DFT results

PET-MAD-S 1.6 (machine-learned potential) run on NbS2Se2W (No. 156), N_S (next to 3 Nb), 1 in 8 (remark: doubtful: it includes the strain energy of another functional's geometry) finished: ΔE_sub = 0.9 eV
WC run on AgCu (R-3m), (11-20) surface, 5.5 Å film finished: electronic density of states near the Fermi level (within about 0.2 eV) = 0.388 states/eV per atom
DFT (PBE) run on NiZn, (110) film, about 8 Å thick, with Pt for the outermost Zn (remark: doubtful) finished: electronic density of states near the Fermi level (within about 0.2 eV) = 1.185 states/eV per atom, spin polarization near EF = -31.11 %
DFT-LDA run on GeSb2Se4, V_Ge× in a sheet, 28-atom cell (remark: doubtful) finished: work function Φ = 5.1 eV
r2SCAN meta-GGA run on CoIrSb2Ti2 (No. 115) finished: average volume per atom = 18 Å3/atom
DFT (PBEsol) run on CsCl-type CoSi (No. 221) finished: average volume per atom = 11 Å3/atom
HSE06@PBE run on MoSSe (Pnma), sheet, 4 layers finished: E_vac − E_VBM = 5.3 eV
DFT-LDA run on GaBAs2 (R3m), (11-20) surface, 7.4 Å film (remark: doubtful: it includes the strain energy of another functional's geometry) finished: surface energy per unit area = 0.7 J/m²
WC run on AgTi2 (No. 139) (remark: doubtful: it includes the strain energy of another functional's geometry) finished: enthalpy of formation = -0.1 eV atom⁻¹; vs experiment: formation enthalpy = -6.901 kJ/mol, or -0.02384 eV/atom (powder, direct synthesis calorimetry)
DFT (PBEsol) run on half-Heusler NiSbSc finished: cell parameter a = 6.031 angstrom; vs experiment: a = 6.07 Å (X-ray diffraction)
HSE06 hybrid DFT run on ordered CdS0.5Se0.5 (No. 160), (11-20) face, 4.3 Å film finished: calculated bandgap = 2.9 eV
DFT-LDA run on BiClSe (No. 62), (001) face, 7.8 Å film (remark: doubtful: it includes the strain energy of another functional's geometry) finished: surface energy per unit area = 0.1 J/m²
DFT-LDA run on Ga2AlPAs2 (Imm2), (010) surface, 17.8 Å film finished: E_vac − E_VBM = 5.2 eV
DFT (PBEsol) run on L21 Co2FeGe, (110) face, 6.0 Å film finished: surface energy per unit area = 1.9 J/m²
PET-MAD-S 1.6 (machine-learned potential) run on CdHf4Pt (No. 12), (100) face, 11.5 Å film finished: surface energy per unit area = 2.6 J/m²
PET-OMat-S (machine-learned potential) run on PtCuAl4 (I422) finished: enthalpy of formation = -0.4 eV atom⁻¹